Computed values

Formula	Symmetry	System	Functional	Remark	Magnetic moment [μB per atom]	observed
Ta4Ni4Si7	I4/mmm	-	GGA-PBE	-	0.00	-
Bi2FeAlO6	R3	-	LDA	not the ground state	0.50	-
VO2	Fm-3m	-	HSE	-	0.33	-
FeCoPdNi	Pmmm	-	GGA-PBEsol	-	1.38	FeCoPdNi (alloy, Fm-3m): saturation moment per atom 1.453 μB (50 K, isothermal magnetization)
FeSb2	Pnnm	-	GGA-PBEsol	-	0.35	-
HgCo3OF6	Cmc21	-	r²SCAN	-	0.00	-
SbVS4	P-6m2	-	LDA	-	0.07	-
EuAu4Sn2	I4/mcm	-	PBE+U	-	1.01	-
MnCo3	Pm-3m	-	r²SCAN+rVV10	-	2.24	Co0.75Mn0.25 (alloy, Fm-3m): saturation moment per atom 0.5 μB (magnetisation)
Mg2CdFeO4	P4/mmm	-	GGA-PBEsol	-	0.39	-
Li2Mn2BiO6	C2/m	-	r²SCAN	-	0.64	-
maricite NaMnPO4	-	(100) biaxial strain, ε_∥ = -1.5%, ε_⊥ = 0	r²SCAN+rVV10	not the ground state	0.71	-
Gd3CeO4	Amm2	P = 5 GPa	HSEsol	-	3.24	-
B2 MnRh	-	-	MS2	-	2.05	-
Gd3Ru8B2C4	Fmmm	-	PBE+U	-	1.25	-
Cs4Rb2Co2O5	C2/m	-	r²SCAN	-	0.00	-
AlW2VO8	P2/c	-	PBE+U	-	0.00	-
CrNbSe4	-	2D form, biaxially strained in plane by +2.4%	HSE	doubtful: the run may have ended in a false, metastable or unconverged electronic or spin state	0.51	-
L10 MnPd	-	applied [100]–[001] shear of +1.5%	GGA-PBE	-	0.00	-
Hf2VSnS8	-	2D form	GGA-PBEsol	-	0.08	-
L12 Ni3Fe	Pm-3m	-	TPSS	-	1.20	saturation moment per atom 1.22 μB (single crystal, 300 K, atomically ordered, volume magnetization)
Ba2MnTaO6	P4/mmm	-	revTPSS	-	0.40	-
Ca2NiB6O12	R-3	-	PBE+U	-	0.10	-
Sr3MgFe2O6	P4/mmm	-	HSE	-	0.67	-
NaCrO2	C2/m	biaxially strained by -1.5% in the (001) plane	mBJ	-	0.00	-
CoPtPd	P3m1	-	GGA-PBE	-	0.85	-
CoGaAl2O6	R3	-	r²SCAN	-	0.00	-
SmS	Fm-3m	-2% uniaxial deformation along [110]	WC	-	2.92	-
Ti2Fe3Ga	P63/mmc	on the lattice of Zr2Fe3Ga	revTPSS	doubtful	0.60	-
SrCaTiMnO6	Pmmm	(001) biaxial strain, ε_∥ = +1.5%, ε_⊥ = 0	GGA-PBEsol	-	0.30	-
Hf3VCN3	Amm2	magnetic moments reversed on every other (001) plane	GGA-PBE	-	0.00	-
MnFeGe4	I422	biaxially strained by +1% in the (100) plane	GGA-PBE	-	0.47	-